{"compound": "Sc2RhSi2", "space_group": "C2/m", "method": "the RPA on formation and cohesion (on r²SCAN's orbitals)", "E_f (RPA) [eV/atom]": -0.96, "E_coh (RPA) [eV/atom]": 5.45}
{"compound": "Pd2S", "space_group": "P41212", "method": "r²SCAN+rVV10", "formation energy from the elements [eV/atom]": -0.2}
{"compound": "TiCrB3", "space_group": "Cmcm", "method": "r2SCAN", "maximum on-site magnetic moment [Bohr magnetons]": 1.38, "μ_0M_s [T]": 0.00, "Fermi-level spin polarization magnitude [%]": 0.00, "ferromagnetic stabilization energy relative to the lowest competing magnetic order [meV per magnetic atom]": -28}
{"compound": "LiBeSbO4", "space_group": "Pnma", "method": "r²SCAN+rVV10", "formation energy from the elements [eV/atom]": -2.2}
{"compound": "K2Na3B3", "space_group": "P4/mmm", "method": "r2SCAN", "net magnetic moment μ [μB/atom]": 0.0}
{"compound": "trimanganese silicide", "space_group": "P63/mmc", "method": "r2SCAN", "formation energy from the elements [eV/atom]": -0.2, "measured": "Mn3Si (cubic, Fm-3m): formation enthalpy = -110.5 kJ/mol (298 K)"}
{"compound": "Sr2LaGaS5", "space_group": "Pna21", "method": "r2SCAN", "net magnetic moment μ [μB/atom]": 0.0}
{"compound": "BaSr3Ag4Bi4", "space_group": "P2/m", "method": "r²SCAN+rVV10", "theoretical density [g/cc]": 7.60, "formation energy with respect to competing phases [meV per atom]": 4, "E_coh [eV/atom]": 3.29, "DOS(EF) [per eV per atom]": 0.01}
{"compound": "GeSb2Se6", "space_group": "P-1", "method": "r²SCAN+rVV10", "theoretical density [g/cc]": 5.17, "formation energy with respect to competing phases [meV per atom]": 42, "E_coh [eV/atom]": 3.09}
{"compound": "Cr2SiSe5", "space_group": "P-1", "method": "r²SCAN+rVV10", "theoretical density [g/cc]": 4.71, "E_coh [eV/atom]": 3.90}
{"compound": "CuCoInO4", "space_group": "Cm", "method": "r²SCAN+U", "maximum on-site magnetic moment [Bohr magnetons]": 2.50, "μ_0M_s [T]": 0.00, "ferromagnetic stabilization energy relative to the lowest competing magnetic order [meV per magnetic atom]": -47}
{"compound": "Mn3WO6", "space_group": "Ia-3", "method": "r²SCAN+U", "remark": "the magnetic order is undecided", "maximum on-site magnetic moment [Bohr magnetons]": 4.12, "μ_0M_s [T]": 0.49, "ferromagnetic stabilization energy relative to the lowest competing magnetic order [meV per magnetic atom]": -7, "measured": "Mn3WO6 (Ni3TeO6-type, R3): ordered moment = 4.2 μB (for Mn, 5 K, neutron powder diffraction)"}
{"compound": "AlNbMoO7", "space_group": "P2/c", "method": "r²SCAN+rVV10", "theoretical density [g/cc]": 5.05, "formation energy with respect to competing phases [meV per atom]": 44, "E_coh [eV/atom]": 6.32}
{"compound": "NiCu2GeP4", "space_group": "P1", "method": "r²SCAN+rVV10", "theoretical density [g/cc]": 5.12, "formation energy with respect to competing phases [meV per atom]": 49, "E_coh [eV/atom]": 4.13, "DOS(EF) [per eV per atom]": 0.22}
{"compound": "ZrTiO4", "space_group": "P2/c", "system": "(011) surface", "method": "r2SCAN", "E_vac − E_VBM [eV]": 7.5}
{"compound": "LuY3Cu4Ge4", "space_group": "P63mc", "method": "r²SCAN+rVV10", "V/N [Å³/atom]": 18}